Simulation summary

With DFT (PBEsol), we obtain for GeSiO4 in P63 (-1.5% uniaxial strain along [0001]) a mean lateral strain ε_lat of 0.590 %. Experiment gives NiO (R-3m) a shear modulus of 90.5 GPa (trigonal, single crystal, 296 K, Hill average from single-crystal constants, ultrasonic pulse), a Young's modulus of 231.9 GPa (single crystal, 298 K, Voigt-Reuss-Hill average of measured pseudocubic elastic constants), a Poisson's ratio of 0.28 (single crystal, 298 K, Voigt-Reuss-Hill average of measured pseudocubic elastic constants), a longitudinal speed of sound of 6.58 km/s (trigonal, single crystal, 296 K, Hill average from single-crystal constants, ultrasonic pulse), a transverse speed of sound of 3.614 km/s (trigonal, single crystal, 300 K, Hill average from single-crystal constants, ultrasonic pulse) and a Debye temperature of 571.8 K (trigonal, single crystal, 300 K, from elastic constants, ultrasonic pulse). Calculations on NiO in R-3m with SevenNet-l3i5 (machine-learned potential) yield a Voigt–Reuss–Hill shear modulus of 81.64 GPa, a VRH Young's modulus of 209.1 GPa, a ν_VRH of 0.281, a polycrystalline P-wave velocity of 6.378 km/s, a vt (polycrystal) of 3.521 km/s and an elastic Debye temperature θD of 553.1 K. With rSCAN, we obtain for hexagonal zinc silicon nitride in P-6m2 a N(E) within ~0.2 eV of EF of 0.260 states/eV per atom and a mean magnitude of the group velocity on the Fermi surface of 5.158 10⁵ m/s. With DFT (LDA), we obtain for cubic Pb2BiTaO6 in Fm-3m a direction-averaged hole mass mh (harmonic mean) of 0.324 mₑ. With PBE+D3(BJ), we obtain for monoclinic Al4PAs3 in Cm a polycrystalline P-wave velocity of 6.241 km/s, a vt (polycrystal) of 3.510 km/s and an elastic Debye temperature θD of 414.3 K. Calculations on rhombohedral Rh4SiAs in R-3m with DFT (PBEsol) yield a calculated energy gap of 0.00 eV. Calculations on tetragonal HfZr2TiO8 in I-4 (+1.5% biaxial strain in the (110) plane) with SevenNet-l3i5 (machine-learned potential) yield a V/N of 11.4 Å³ per atom. In the lab, GaTe0.5Se0.5 (alloy, monoclinic, C2/m) shows a band gap of 1.8 eV (nanostructure, photoluminescence). Calculations on trigonal Ga2TeSe in P3m1 (-0.8% biaxial strain in the (0001) plane) with DFT (LDA) yield a calculated minimum direct band gap of 0.412 eV. Measurements on InFeO3 (P63/mmc) find a volume of 11.67 Å³/atom (296 K, diffraction). Calculations on cubic InFeO3 in Pm-3m with DFT (r2SCAN) yield a V/N of 10.8 Å³ per atom. With DFT (PBE), we obtain for trigonal Pb4ZnSnTe6 in P-3m1 a density of 7.465 g/cm³, an average nearest-neighbor distance of 3.176 Å, a lattice constant a of 4.525 Å, a unit-cell parameter c of 22.31 Å and a ⟨dNN⟩ (Zn site, 6-fold coordination) of 3.010 Å. With DFT (r2SCAN), we obtain for a two-dimensional crystal of ReSeTe (remark: doubtful) a workfunction of 3.57 eV. Calculations on tetragonal CsBaClI2 in P4/mmm with MACE-MPA-0 (machine-learned potential) yield a C44 of 2.40 GPa. With DFT (PBE), we obtain for rhombohedral GaBAsSb in R3m a V/N of 20.3 Å³ per atom. With PBE+D2, we obtain for NiPTe3 in C2/m a N(E) within ~0.2 eV of EF of 0.644 states/eV per atom. With hybrid DFT (HSE06), we obtain for orthorhombic ScB2N3 in Amm2 a calculated minimum direct band gap of 1.950 eV. Calculations on monoclinic Ge5Si11 in Pm (-1% biaxial strain in the (001) plane) with GLLB-SC yield a direction-averaged hole mass mh (harmonic mean) of 0.188 mₑ. With rigid-ion Morse (force field), we obtain for orthorhombic titanium orthosilicate in Pmc21 (remark: without LO-TO splitting) a top zone-centre optical mode of 1065 1/cm. Calculations on a two-dimensional crystal of molybdenum ditelluride with DFT (LDA) yield a lowest optical-branch frequency at the BZ center (negative for an imaginary mode) of 120.0 1/cm. Calculations on C in Fd-3m (+2.4% biaxial strain in the (001) plane) with DFT (PBE) yield a lowest optical-branch frequency at the BZ center (negative for an imaginary mode) of 1246 1/cm. Calculations on rhombohedral AgCu2Al in R-3m with DFT (PBE) yield a V/N of 14.1 Å³ per atom. Calculations on monoclinic Ge2BiSbS5 in Cm (-0.5% uniaxial strain along [001]) with DFT (PBEsol) yield an elastic strain energy of 0.198 meV atom⁻¹ and an applied uniaxial stress (σ > 0 for tension) of -0.443 GPa. Calculations on rhombohedral YIn2AlO6 in R3 with DFT (r2SCAN) yield an electron effective mass of 0.33 mₑ. With DFT (LDA), we obtain for monoclinic HfVNb2N4 in P2/m (-1.6% biaxial strain in the (100) plane) a N(E) within ~0.2 eV of EF of 0.530 states/eV per atom, an elastic strain energy of 7.652 meV atom⁻¹ and an average in-plane stress (tensile positive) of -7.334 GPa. Calculations on monoclinic InGaAl2P4 in Cm with DFT (PBE) yield a V/N of 22.1 Å³ per atom. With revPBE+D3(BJ), we obtain for a two-dimensional crystal of MgCdCl4 (-0.75% biaxial strain in its plane) an E_vac − E_CBM of 3.26 eV. Calculations on Sc3AlN4 in C2/m with revTPSS yield a V/N of 10.8 Å³ per atom. Calculations on InAlPAs in Pmm2 with HSE06@PBE yield a calculated energy gap of 1.80 eV. Calculations on ScBAl2N4 in Pm with DFT (PBE) yield a density of 3.303 g/cm³, an average nearest-neighbor distance of 1.763 Å, a lattice constant a of 4.909 Å, a b lattice parameter of 3.140 Å, a unit-cell parameter c of 5.407 Å and a conventional-cell β of 90.19 degrees. Calculations on orthorhombic Ga4Al2P5As in Pmm2 (-1% uniaxial strain along [010]) with DFT (PBEsol) yield a direction-averaged hole mass mh (harmonic mean) of 0.234 mₑ, an elastic strain energy of 0.844 meV atom⁻¹ and an applied uniaxial stress (σ > 0 for tension) of -1.318 GPa. In the lab, unstrained AsI3 (R-3) shows a highest zone-centre phonon of 216 cm⁻¹ (solid-state vibrational spectra). With PBE+D3(BJ), we obtain for rhombohedral arsenic triiodide (on the lattice of SbI3) (remark: without LO-TO splitting) a top zone-centre optical mode of 191 1/cm. Experiment gives NiSi (Pnma) a highest zone-centre phonon of 398 cm⁻¹ (film, Raman scattering at room temperature). With SevenNet-0 (machine-learned potential), we obtain for CsCl-type nickel monosilicide (remark: without LO-TO splitting) a top zone-centre optical mode of 272 1/cm. Calculations on SnSi2Ge3 in I-4m2 (-0.75% biaxial strain in the (001) plane) with GFN1-xTB (tight binding) yield a V/N of 24.4 Å³ per atom.